Calculated properties

According to PBEsol, PdAgO2 in Pmmm, orthorhombic has an average volume per atom of 13.4 A^3/atom.

At the MACE-MPA-0 (machine-learned potential) level, HfCdCu2Se2Te2 in Fmm2, orthorhombic shows an average volume per atom of 28.0 A^3/atom.

At the HSE06 level, AlGaB3N5 in R3m, rhombohedral shows an average volume per atom of 7.8 A^3/atom.

At the r²SCAN level, MoGaAs in P4/nmm shows an average volume per atom of 15.7 A^3/atom.

At the SevenNet-0 (machine-learned potential) level, Sn2Cu2Ni3Co in Fmmm, orthorhombic shows an average volume per atom of 13.3 A^3/atom.

At the r2SCAN+rVV10 level, InNi2Y2 in Immm, orthorhombic shows an average volume per atom of 19.7 A^3/atom.

At the LDA+SOC level, CsCl-type InPd (+2.25% [111] uniaxial strain) shows an average volume per atom of 16.7 A^3/atom.

According to PBEsol, KSrHgSb in F-43m has an average volume per atom of 31.8 A^3/atom.

At the PBEsol level, Sn2ScLiO6 in R3, rhombohedral (-1.2% [0001] uniaxial strain) shows an average volume per atom of 11.4 A^3/atom.

At the revTPSS level, ZnPt3CaSr in R3m, rhombohedral shows an average volume per atom of 18.8 A^3/atom.

At the r²SCAN level, BiSr4Te2Br in I4/mmm, tetragonal shows an average volume per atom of 37.5 A^3/atom.

According to r²SCAN, ordered Sn0.25Si0.75S2 in P-4, tetragonal has an average volume per atom of 23.8 A^3/atom.

According to r²SCAN, MoPt2-type Pt2V ((010)-plane biaxial strain: -2.25%) has an average volume per atom of 14.1 A^3/atom. In experiments on unstrained Pt2V (Immm), the volume is 14.39 Å³/atom (diffraction).

At the PET-OMAD-S (machine-learned potential) level, V3TaCN in Imm2, orthorhombic shows an average volume per atom of 11.5 A^3/atom.

At the optB88-vdW level, NiCoB2 in Amm2, orthorhombic shows an average volume per atom of 8.0 A^3/atom.

At the GFN1-xTB (tight binding) level, ordered ZrSe0.5S0.5 in Imma, orthorhombic (remark: doubtful: it relaxed to a cell whose proportions differ from the given one's by over 8%) shows an average volume per atom of 21.0 A^3/atom.

At the WC level, Sc3GeTe2 in P-3m1 shows an average volume per atom of 23.4 A^3/atom.

According to r²SCAN, Pt2PdSrO6 in Cmmm, orthorhombic has an average volume per atom of 12.3 A^3/atom.

According to WC, CaIrO3-type MgSiO3 (+2% [010] uniaxial strain) has an average volume per atom of 8.4 A^3/atom. In the lab, unstrained MgSiO3 (Pbca) shows a volume of 10.43 Å³/atom (diffraction).

At the r²SCAN level, CaMg3 in I4/mmm, tetragonal shows an average volume per atom of 26.9 A^3/atom.

At the PET-OMAD-S (machine-learned potential) level, AlIn4PSb4 in R3m, rhombohedral shows an average volume per atom of 31.5 A^3/atom.

At the TM level, V2Te in I4/mmm, tetragonal shows an average volume per atom of 15.6 A^3/atom.

According to HSE06, HgZn2AsI3 in Pm, monoclinic ((010)-plane biaxial strain: +1.6%) has an average volume per atom of 36.6 A^3/atom.

According to PBEsol, BiAl2Ti8Sb in P-1, triclinic has an average volume per atom of 17.2 A^3/atom.

At the optB88-vdW level, GaInSc2N4 in P3m1, trigonal (+1.6% [0001] uniaxial strain) shows an average volume per atom of 14.2 A^3/atom.

At the MACE-MPA-0 (machine-learned potential) level, SnPdAu2 in I-4m2, tetragonal shows an average volume per atom of 18.4 A^3/atom.

According to vdW-DF3-opt2, Ni2VSi3 in P-4m2, tetragonal has an average volume per atom of 13.4 A^3/atom.

At the r²SCAN level, beta-HgS in F-43m (+2% biaxial strain in the (001) plane) shows an average volume per atom of 26.2 A^3/atom. Experiment gives unstrained HgS (F-43m) a volume of 25.05 Å³/atom (diffraction).

At the PBEsol level, Ti5ZrC6 in P-3m1, trigonal shows an average volume per atom of 10.4 A^3/atom.

According to rVV10, SiF4 in I-43m, cubic (remark: doubtful: two programs disagree under rVV10) has an average volume per atom of 15.0 A^3/atom. Experiment gives SiF4 (I-43m) a volume of 15.83 Å³/atom (diffraction).

At the HSE06 level, Cd2RbBO3Cl2 in R32, rhombohedral shows an average volume per atom of 25.9 A^3/atom.

According to PET-OMat-S (machine-learned potential), FeHfF6 in R-3m has an average volume per atom of 17.1 A^3/atom.